Simulation summary

optB88-vdW run on CsCl-type SiRu (space group Pm-3m, #221) (remark: without LO-TO splitting) finished: maximum zone-center phonon frequency (no LO-TO splitting) = 205 cm^-1
PET-MAD-S 1.6 (machine-learned potential) run on 4H-germanium, under biaxial strain of +3% in the (10-10) plane (remark: without LO-TO splitting) finished: maximum zone-center phonon frequency (no LO-TO splitting) = 278 cm^-1 [lab value: unstrained Ge (Fd-3m): highest zone-centre phonon = 301 cm⁻¹ (Raman spectroscopy)]
MACE-MPA-0+D3(BJ) (machine-learned potential) run on Cd2AsBr (space group P3m1, #156), under biaxial strain of +1% in the (0001) plane (remark: without LO-TO splitting) finished: maximum zone-center phonon frequency (no LO-TO splitting) = 204 cm^-1
PBE run on carbon, 2D sheet, +2% in-plane uniaxial strain perpendicular to the shortest lattice vector (remark: without LO-TO splitting) finished: maximum zone-center phonon frequency (no LO-TO splitting) = 1524 cm^-1
PET-MAD-S 1.6 (machine-learned potential) run on CsW2S6 (space group Fd-3m) (remark: without LO-TO splitting) finished: maximum zone-center phonon frequency (no LO-TO splitting) = 483 cm^-1
SevenNet-l3i5 (machine-learned potential) run on NbAlCs4Br12 (space group R-3m, #166) (remark: without LO-TO splitting) finished: maximum zone-center phonon frequency (no LO-TO splitting) = 261 cm^-1
MACE-MPA-0 (machine-learned potential) run on CuNiCo2 (space group Imm2, #44) (remark: without LO-TO splitting) finished: maximum zone-center phonon frequency (no LO-TO splitting) = 272 cm^-1
PET-OMat-S (machine-learned potential) run on Fe3Ru3Sc2C2 (space group P-4m2, #115) (remark: without LO-TO splitting) finished: maximum zone-center phonon frequency (no LO-TO splitting) = 690 cm^-1
MACE-MPA-0 (machine-learned potential) run on ordered BaHg0.5Zn0.5O2 (space group P4/mmm, #123), under biaxial strain of -1% in the (001) plane (remark: without LO-TO splitting) finished: maximum zone-center phonon frequency (no LO-TO splitting) = 593 cm^-1
MACE-MPA-0 (machine-learned potential) run on SnSi3O8 (space group P-4) (remark: without LO-TO splitting) finished: maximum zone-center phonon frequency (no LO-TO splitting) = 1081 cm^-1
EAM (force field) run on Al3CuCo2 (space group C2/m, #12) (remark: doubtful: it relaxed to a cell whose proportions differ from the given one's by over 8%; without LO-TO splitting) finished: maximum zone-center phonon frequency (no LO-TO splitting) = 311 cm^-1
PET-MAD-S 1.6 (machine-learned potential) run on ZrSi2NbN4 (space group Cmmm, #65) (remark: without LO-TO splitting) finished: maximum zone-center phonon frequency (no LO-TO splitting) = 629 cm^-1
PET-MAD-S 1.6+D3(BJ) (machine-learned potential) run on ordered Cd0.5Zn0.5S0.75Se0.25 (space group Pmm2, #25) (remark: without LO-TO splitting) finished: maximum zone-center phonon frequency (no LO-TO splitting) = 318 cm^-1
PBEsol+D3(BJ) run on Al2InN3 (space group I-4m2, #119) (remark: without LO-TO splitting) finished: maximum zone-center phonon frequency (no LO-TO splitting) = 718 cm^-1
MACE-MPA-0 (machine-learned potential) run on Al2GaScO6 (space group R3, #146) (remark: without LO-TO splitting) finished: maximum zone-center phonon frequency (no LO-TO splitting) = 684 cm^-1
EAM (force field) run on NiCo2Fe (space group P4/mmm, #123) (remark: without LO-TO splitting) finished: maximum zone-center phonon frequency (no LO-TO splitting) = 310 cm^-1